Ba3P4O13 (P-1): calculated and measured properties

Volume. Calculations give 15.2 Å³/atom with r2SCAN. In the lab it is 15.02 Å³/atom (293 K, diffraction).